Calculations on InGaO3 (space group R3c) with MACE-MPA-0+D3(BJ) (machine-learned potential) yield a V/N of 11.2 Å³ per atom. In the lab, InGaO3 (P63/mmc) shows a volume of 11.42 Å³/atom (diffraction).
Calculations on a nanosheet of SrCa₃Cd₄Br₁₆ with LDA yield an E_vac − E_CBM of 4.54 eV.
With PET-MAD-S 1.6 (machine-learned potential), we obtain for CaMg3F8 (space group Pm-3m) a V/N of 10.8 Å³ per atom.
Calculations on orthorhombic BaBiO₂Cl(100) surface (space group No. 63) (slab thickness = 11.6 Å) with PBEsol+D3(BJ) yield an ionization potential of 5.96 eV.
With PBEsol+U, we obtain for a neutral O vacancy (V_O) (2-fold site) in orthorhombic Li₂CrO₄ (space group No. 63) (supercell size: 28 atoms) a theoretical max. energy gap near EF of 1.395 eV and a theoretical HOMO-LUMO energy gap ΔEHL of 0.277 eV.
With PBEsol, we obtain for trigonal Al₃P₂As(11-20) surface (space group No. 156) (slab thickness = 3.9 Å) a theoretical lowest direct band-gap energy E_dir of 2.220 eV.
Calculations on the (11-20) surface of CdHgSSe (space group P3m1) (4.3 Å film) with vdW-DF-cx yield an E_vac − E_CBM of 3.81 eV.
Calculations on a Ge atom occupying an Al lattice site (Ge_Al) in tetragonal BAlN₂ (space group No. 115) (biaxially strained by -1% in the ordered crystal's own (001) plane, 1 out of 8) with PBE yield a theoretical max. energy gap near EF of 3.165 eV and a theoretical HOMO-LUMO energy gap ΔEHL of 0.000 eV.
With PET-OMat-S+D3(BJ) (machine-learned potential), we obtain for a neutral In vacancy in InGaSe2 (space group P-6m2) (32-atom cell, from the pure elements) a formation enthalpy of 2.28 eV.
With r2SCAN, we obtain for a Sn atom occupying an As lattice site (Sn_As) in tetragonal Ga₃AsSb₂ (space group No. 119) (1-in-5 replacement) a cell parameter a of 4.260 Å, a c-axis length of 17.94 Å, an average bond length at the dopant site (4 nearest neighbors) of 2.637 Å and a relative variation of the volume per atom of 1.444 %.
With PBEsol, we obtain for a neutral O vacancy (V_O) (next to 3 Nb and 1 Zr) in monoclinic HfZrNb₂O₈ (space group No. 6) (supercell size: 24 atoms) a mean outward displacement of first-shell atoms from the defect site of -0.094 Å and a maximum atomic displacement in the host lattice of 0.171 Å.
Calculations on a film with its surfaces parallel to the (001) planes of MgCuAl₂ (about 7 Å thick, with silicon in place of the outermost aluminum) with PBEsol (remark: doubtful) yield a density of states N(E) averaged over approximately EF ± 0.2 eV of 0.199 states/eV per atom.
With r2SCAN, we obtain for tetragonal WMoN(100) surface (space group No. 119) (slab thickness = 4.2 Å) a theoretical Eg of 0.00 eV.
Calculations on a neutral Cd-on-Te antisite defect (Cd_Te) (next to 1 Cd and 3 Mg) in rhombohedral ordered Mg₀.₅Cd₀.₅Te (space group No. 160) (biaxially strained by -2% in the (0001) plane ({111} in cubic notation), cell of 28 atoms) with AM05 yield a theoretical max. energy gap near EF of 0.771 eV and a theoretical HOMO-LUMO energy gap ΔEHL of 0.501 eV.
Calculations on a film with its surfaces parallel to the (100) planes of ordered Ga₀.₄Al₀.₆As (approx. thickness: 8 Å, orientation: {110} (parent cubic basis)) with PBE0@PBE yield an E_vac − E_CBM of 3.51 eV.
Calculations on the (010) surface of Sc3InAlN5 (space group Imm2) (6.7 Å film) with PBEsol yield an E_vac − E_CBM of 3.15 eV.
Calculations on a neutral Ge vacancy (V_Ge) (site 2 of 5) in monoclinic ordered GeS₀.₂Te₀.₈ (space group No. 8) (supercell size: 30 atoms) with PBE yield a theoretical max. energy gap near EF of 0.683 eV and a theoretical HOMO-LUMO energy gap ΔEHL of 0.000 eV.
Calculations on hexagonal WSn₂(0001) surface (space group No. 180) (slab thickness = 10.0 Å) with HSE06 yield a theoretical Eg of 0.00 eV.
Calculations on a neutral Zr self-interstitial (Zrᵢ) in α-Zr (space group No. 194) (36-atom host supercell, chemical potentials taken from the elemental phases) with PET-MAD-S 1.6 (machine-learned potential) yield a formation enthalpy of 3.92 eV.
With PBE, we obtain for a Zn atom occupying a Ga lattice site (Zn_Ga) (site 2 of 4) in monoclinic InGa₄PAs₄ (space group No. 8) (8.33% Zn doping) a cell parameter a of 13.55 Å, a cell length b of 4.066 Å, a c-axis length of 10.01 Å, an average bond length at the dopant site (4 nearest neighbors) of 2.447 Å and a relative variation of the volume per atom of -0.403 %.
Calculations on orthorhombic ordered NiGe₀.₅Si₀.₅(010) surface (space group No. 26) (slab thickness = 16.9 Å) with optB86b-vdW (remark: doubtful: it includes the strain energy of another functional's geometry) yield a surface energy of 2.23 J/m2.
Calculations on the (11-20) surface of In3NPAs (space group P3m1) (8.0 Å film) with PBE yield an ionization potential of 4.92 eV.
Calculations on a Sn atom occupying a Ga lattice site (Sn_Ga) in a sheet of GaAlO₃ (1-in-7 replacement) with r²SCAN+rVV10 (remark: doubtful) yield a work function of 7.28 eV.
Calculations on a substitutional As impurity (As_C) in a sheet of C (1-in-32 replacement) with PBE (remark: doubtful) yield an E_vac − E_CBM of 4.21 eV.
With PET-OMat-S (machine-learned potential), we obtain for trigonal SnSi₅(11-20) surface (space group No. 156) (7.9-Å-thick slab passivated with hydrogen) a surface energy γ relative to the bulk crystal and gas-phase H₂ of 0.017 J/m2.
Calculations on SnGeSi4O12 (space group C2) with PBEsol (remark: doubtful) yield a directional harmonic mean hole mass ⟨1/mh*⟩⁻¹ of 3.836 m_e.
With PET-MAD-S 1.6 (machine-learned potential), we obtain for orthorhombic Hf₂TiWSi₈ (space group No. 21) a formation energy per atom of -0.40 eV atom⁻¹.
With AM05, we obtain for I substituting for Te in Sn2S3Te (space group P3m1) (1 in 4) a density of states N(E) averaged over approximately EF ± 0.4 eV of 0.256 states/eV per atom.
With r2SCAN, we obtain for monoclinic Ti₃CN₂(100) surface (space group No. 12) (slab thickness = 13.5 Å) a work function of 3.51 eV.
Calculations on a neutral Al-on-In antisite defect (Al_In) in hexagonal InAlO₃ (space group No. 194) (supercell size: 40 atoms) with PBEsol yield a mean outward displacement of first-shell atoms from the defect site of -0.176 Å and a maximum atomic displacement in the host lattice of 0.180 Å.
With PET-OMat-S (machine-learned potential), we obtain for triclinic W₄CrMoN₆ (space group No. 1) an aggregate shear-wave velocity VS of 3.171 km/s and a θD from the mean sound velocity of 490.5 K.
Calculations on hexagonal YCd₂(11-20) surface (space group No. 191) (slab thickness = 5.0 Å) with PBE yield a surface energy of 0.88 J/m2.